Formula & Space group & System & observed & Method & Remark & Result \\
\hline
MgCuP & P63mc & (11-20) surface, 3.9 Å film & - & r²SCAN & - & γ$_{surf}$ 1.12 J/m2 \\
Ti$_3$In$_2$Se$_6$ (titanium indium selenide) & C2/m & (010) facet, 5.3 Å slab & - & GGA-PBEsol & - & electronic density of states near the Fermi level (within about 0.2 eV) 0.585 states/eV per atom \\
(110)-oriented Cu2 S3 Si1 surface & Cmc2$_1$ & 10.9 Å slab & - & HISS & - & conduction band minimum below the vacuum level 3.46 eV \\
Ti$_2$HgCl$_4$ (titanium mercury chloride) & C2/m & - & - & vdW-DF-cx & - & Voigt–Reuss–Hill shear modulus 18.01 GPa; E$_{Hill}$ 45.07 GPa; Hill-averaged Poisson ratio 0.252 \\
Sc$_3$Pt$_2$In intermetallic & P4/mmm & (101) facet, 12.6 Å slab & - & r2SCAN+SOC & doubtful: it includes the strain energy of another functional's geometry & γ$_{surf}$ 1.52 J/m2 \\
pyrite iridium oxide & - & Si$_{O}$ center, sublattice concentration 1/32 & - & EV93 & - & electronic density of states near the Fermi level (within about 0.4 eV) 0.606 states/eV per atom \\
GeS & P3m1 & sheet, 2 layers & GeS (Pnma): electron affinity = 4.11 eV (photoemission ionisation energy minus band gap) & r2SCAN+rVV10 & doubtful & conduction band minimum below the vacuum level 4.65 eV \\
Co$_4$Pt$_5$Ni intermetallic & P4/mmm & - & - & EAM (force field) & - & lowest q = 0 optical phonon frequency ν$_{opt}$ (minus sign if imaginary) 42.43 cm^-1 \\